Calculations on laitakarite (Bi4Se3) (uniaxial strain ∥ [1-100]: -3%) with r2SCAN+D3(BJ) yield a lowest q = 0 optical phonon frequency ν_opt (minus sign if imaginary) of 22.44 cm-1.

Calculations on Ag4Rb2Fr2TeSe3 (#8) with PBEsol yield a calculated band-gap energy of 0.00 eV.

Calculations on Ba4N2BrI (R-3m) with r2SCANh yield a calculated band-gap energy of 1.90 eV.

Calculations on Ca2N2S (#15) (uniaxial strain ∥ [010]: +1.6%) with SevenNet-l3i5 (machine-learned potential) yield a lowest q = 0 optical phonon frequency ν_opt (minus sign if imaginary) of 114.9 cm-1.

With r2SCAN, we obtain for RbAg2AuS2 (C2/m) (-0.8% biaxial strain in the (010) plane) (remark: without LO-TO splitting) a highest Γ-point phonon frequency of 347 cm-1.

With LDA, we obtain for rhombohedral BiFeO3 (R3c) (-2% biaxial strain in the (10-10) plane) a net magnetic moment μ of 0.00 μB per atom. Measurements on BiFeO3 (perovskite) find a saturation moment per atom of 0.01 μB (in a saturating field, 5 K, weak ferromagnetism of canted antiferromagnet, epitaxial film, SQUID magnetometry).

With LAK, we obtain for L12 AgPt3 (#221) (uniaxial strain ∥ [110]: +1%) (remark: doubtful) a D(E) averaged from about 0.2 eV below to about 0.2 eV above E_F of 0.947 states/eV per atom.

With PBEsol, we obtain for In2AlGaSe4 (indium aluminum gallium selenide) (#121) a D(E) averaged from about 0.2 eV below to about 0.2 eV above E_F of 0.096 states/eV per atom.

Calculations on MgCdSnS3 (magnesium cadmium tin sulfide) (#156) (-0.5% biaxial strain parallel to (11-20)) with HSE06 yield a calculated band-gap energy of 1.18 eV.

Calculations on Be2CaPAs (#107) with TM yield a V/N of 16.1 Å³ per atom.

Calculations on BiIrLiAsO6 (#146) with HSE06 yield a heat of formation of -1.23 eV/atom.

With LDA, we obtain for Si3GeSn2 (#119) (remark: without LO-TO splitting) a highest Γ-point phonon frequency of 374 cm-1.

With PBEsol, we obtain for CdMg3O4 (cadmium magnesium oxide) (#115) (remark: doubtful) a harmonic average of the effective mass of holes over crystal directions of 1.202 m_e.

Calculations on Cu2SnTe3 (copper tin telluride) (#44) (P = 3 GPa) with PET-OMat-S (machine-learned potential) yield a V/N of 27.8 Å³ per atom.

With HSE12s, we obtain for SrMgZnN2 (I4mm) a calculated band-gap energy of 0.92 eV.

Calculations on intermetallic CoPt2Ni (#10) (+1.2% biaxial strain parallel to (001)) with SevenNet-l3i5 (machine-learned potential) yield a ΔE vs. the undeformed cell of 4.744 meV/atom and an average in-plane stress (tensile positive) of 4.506 GPa.

With r2SCAN, we obtain for Mn2Ge (manganese germanide) (#194) (+0.5% biaxial strain parallel to (0001)) (remark: without LO-TO splitting) a highest Γ-point phonon frequency of 273 cm-1.

Calculations on potassium niobium oxide (#38) with r2SCAN (remark: without LO-TO splitting) yield a highest Γ-point phonon frequency of 603 cm-1. In experiments on it, the highest zone-centre phonon is 600 cm⁻¹ (orthorhombic perovskite, ceramic, 300 K, Raman).

With HSE06, we obtain for LaAuSe2 (lanthanum gold selenide) (#12) (-2% biaxial strain parallel to (001)) a calculated E_g (direct) of 1.930 eV.

With LDA, we obtain for Zr3C (zirconium carbide) (#71) a heat of formation of -0.42 eV/atom.

With LAK, we obtain for intermetallic Mg3TiIr4 (#123) a D(E) averaged from about 0.2 eV below to about 0.2 eV above E_F of 0.366 states/eV per atom.

With PBEsol, we obtain for intermetallic Ti4CoIrAl4 (#2) (remark: doubtful: it relaxed to a cell whose proportions differ from the given one's by over 8%) a heat of formation of -0.45 eV/atom.

Calculations on magnesium metavanadate (#12) (P = 4 GPa) with HSE06 yield a calculated band-gap energy of 3.94 eV.

Calculations on NiAu2CuSn2 (Immm) (at 8 GPa) with PBEsol yield a V/N of 16.3 Å³ per atom.

Calculations on intermetallic CuZn2Ga (#194) with r2SCAN+SOC yield a calculated band-gap energy of 0.00 eV.

With PBEsol, we obtain for BaPt (P63/mmc) a lowest q = 0 optical phonon frequency ν_opt (minus sign if imaginary) of 54.88 cm-1.

With PET-OMAD-S (machine-learned potential), we obtain for intermetallic VIr2Rh (#123) a lowest q = 0 optical phonon frequency ν_opt (minus sign if imaginary) of 125.7 cm-1.

With HSE06, we obtain for intermetallic Zr2TaRh (#123) a D(E) averaged from about 0.2 eV below to about 0.2 eV above E_F of 0.581 states/eV per atom, a Fermi velocity averaged over the Fermi surface of 4.902 10⁵ m/s, a VRH shear modulus G of 63.41 GPa, a polycrystalline Young's modulus (Hill) of 168.1 GPa, a second-order elastic constant C11 of 233.9 GPa and a second-order elastic constant C12 of 142.6 GPa.

Calculations on intermetallic Ti2AgAl8 (#123) with EAM (force field) yield a lowest q = 0 optical phonon frequency ν_opt (minus sign if imaginary) of 73.35 cm-1.

With LDA, we obtain for carbon (#227) (uniaxial strain ∥ [111]: -1.2%) a lowest q = 0 optical phonon frequency ν_opt (minus sign if imaginary) of 1324 cm-1, a relative permittivity ε_r (electronic contribution, averaged over directions) of 5.753, a directionally averaged long-wavelength refractive index of 2.398 and a linear birefringence (e-ray index minus o-ray index) of -0.026. When unstrained C (diamond, Fd-3m) is measured, the electronic permittivity is 5.66 (square of refractive index) and the refractive index is 2.42 (average index). When unstrained C (graphite, P63/mmc) is measured, the size of the birefringence is 0.5 (single crystal).

With TM, we obtain for Y6AlGaN2 (Fm-3m) (+6.75% shear strain between [110] and [001]) a D(E) averaged from about 0.2 eV below to about 0.2 eV above E_F of 0.398 states/eV per atom, a ΔE vs. the undeformed cell of 19.62 meV/atom and a σ_shear of 4.521 GPa.

With mBEEF, we obtain for B5N3PAs (#44) (+4.5% biaxial strain parallel to (100)) a ΔE vs. the undeformed cell of 59.43 meV/atom and an average in-plane stress (tensile positive) of 24.02 GPa.